Computed values

1. tetragonal YbBi2O4Br [P4/mmm]: r2SCAN (remark: without LO-TO splitting) maximum zone-center phonon frequency (no LO-TO splitting) 546 1/cm
2. orthorhombic AgTaP2O6(P2O7) [P2_12_12_1]: r2SCAN (remark: has imaginary modes; without LO-TO splitting) maximum zone-center phonon frequency (no LO-TO splitting) 1337 1/cm
3. rhombohedral CaSc(BO3)2 [R-3]: r2SCAN (remark: without LO-TO splitting) maximum zone-center phonon frequency (no LO-TO splitting) 1219 1/cm
4. ZrSiTe4 [Cmc21]: r²SCAN+rVV10 (remark: without LO-TO splitting) maximum zone-center phonon frequency (no LO-TO splitting) 348 1/cm
5. triclinic Na2Cu2Si4O11·2H2O [P-1]: r2SCAN (remark: has imaginary modes; without LO-TO splitting) maximum zone-center phonon frequency (no LO-TO splitting) 3817 1/cm
6. monoclinic LGBO [P2_1/c]: r2SCAN (remark: without LO-TO splitting) maximum zone-center phonon frequency (no LO-TO splitting) 1422 1/cm
7. monoclinic CaLaMnMoO6 [Pc]: r²SCAN+U (remark: without LO-TO splitting) maximum zone-center phonon frequency (no LO-TO splitting) 703 1/cm
8. monoclinic AgMgGaSe3 [Cm]: r²SCAN+rVV10 (remark: without LO-TO splitting) maximum zone-center phonon frequency (no LO-TO splitting) 308 1/cm
9. rhombohedral tin(IV) sulfide [R-3m]: r²SCAN+rVV10 (remark: without LO-TO splitting) maximum zone-center phonon frequency (no LO-TO splitting) 345 1/cm [measured: SnS2 (P-3m1): highest zone-centre phonon = 339 cm⁻¹ (single crystal, room-temperature far-infrared reflectivity)]
10. monoclinic yttrium(III) chloride [C2/m]: r²SCAN+rVV10 (remark: without LO-TO splitting) maximum zone-center phonon frequency (no LO-TO splitting) 273 1/cm
11. tetragonal MgIn2GeN4 [I-42m]: r2SCAN (remark: without LO-TO splitting) maximum zone-center phonon frequency (no LO-TO splitting) 695 1/cm
12. monoclinic LaY3S6 [P2_1/m]: r2SCAN (remark: without LO-TO splitting) maximum zone-center phonon frequency (no LO-TO splitting) 344 1/cm
13. triclinic K2GeSe3 [P-1]: r²SCAN+rVV10 (remark: without LO-TO splitting) maximum zone-center phonon frequency (no LO-TO splitting) 316 1/cm
14. rhombohedral SrBi2HfO6 [R3]: r2SCAN (remark: without LO-TO splitting) maximum zone-center phonon frequency (no LO-TO splitting) 631 1/cm
15. rhombohedral NiGeF6 [R-3]: r²SCAN+U (remark: without LO-TO splitting) maximum zone-center phonon frequency (no LO-TO splitting) 663 1/cm
16. orthorhombic CdZn4Te4S [Imm2]: r²SCAN+rVV10 (remark: without LO-TO splitting) maximum zone-center phonon frequency (no LO-TO splitting) 306 1/cm
17. orthorhombic SrAg6O4 [Pnna]: r2SCAN (remark: without LO-TO splitting) maximum zone-center phonon frequency (no LO-TO splitting) 536 1/cm
18. trigonal VMo2Se2S4 [P3m1]: r²SCAN+U+rVV10 (remark: without LO-TO splitting) maximum zone-center phonon frequency (no LO-TO splitting) 465 1/cm
19. tetragonal Sr5Sn3 [I4/mcm]: r2SCAN (remark: without LO-TO splitting) maximum zone-center phonon frequency (no LO-TO splitting) 166 1/cm
20. BaAl2Te2Se2 [Cccm]: r²SCAN+rVV10 (remark: without LO-TO splitting) maximum zone-center phonon frequency (no LO-TO splitting) 404 1/cm
21. SrIrV2O8 [P-3m1]: r2SCAN (remark: has imaginary modes; without LO-TO splitting) maximum zone-center phonon frequency (no LO-TO splitting) 965 1/cm
22. monoclinic lithium manganese sulfate [P2_1/c]: r²SCAN+U (remark: without LO-TO splitting) maximum zone-center phonon frequency (no LO-TO splitting) 1230 1/cm [measured: highest zone-centre phonon = 1171 cm⁻¹ (powder, 295 K, infrared absorption in KBr disc)]
23. InGeIrO6 [P-31c]: r2SCAN (remark: without LO-TO splitting) maximum zone-center phonon frequency (no LO-TO splitting) 721 1/cm
24. monoclinic MnFeOTe [P2_1/m]: r2SCAN (remark: without LO-TO splitting) maximum zone-center phonon frequency (no LO-TO splitting) 544 1/cm
25. monoclinic Ba2ScAlO5 [Cm]: r2SCAN (remark: has imaginary modes; without LO-TO splitting) maximum zone-center phonon frequency (no LO-TO splitting) 823 1/cm
26. monoclinic K3Gd(PO4)2 [P2_1/m]: r2SCAN (remark: without LO-TO splitting) maximum zone-center phonon frequency (no LO-TO splitting) 1104 1/cm
27. monoclinic Ba2YSe3 [C2/m]: r²SCAN+rVV10 (remark: without LO-TO splitting) maximum zone-center phonon frequency (no LO-TO splitting) 175 1/cm
28. monoclinic Ca[B(OH)4]2·2H2O [P2/c]: r²SCAN+rVV10 (remark: without LO-TO splitting) maximum zone-center phonon frequency (no LO-TO splitting) 3576 1/cm
29. alpha-Zn2V2O7 [C2/c]: r2SCAN (remark: without LO-TO splitting) maximum zone-center phonon frequency (no LO-TO splitting) 980 1/cm
30. monoclinic ZnCoF5 [C2/c]: r²SCAN+U (remark: without LO-TO splitting) maximum zone-center phonon frequency (no LO-TO splitting) 608 1/cm
31. orthorhombic SnB5O7F3 [Cmc2_1]: r2SCAN (remark: without LO-TO splitting) maximum zone-center phonon frequency (no LO-TO splitting) 1477 1/cm
32. CdCl2-type nickel dichloride: r²SCAN+U+rVV10 (remark: without LO-TO splitting) maximum zone-center phonon frequency (no LO-TO splitting) 283 1/cm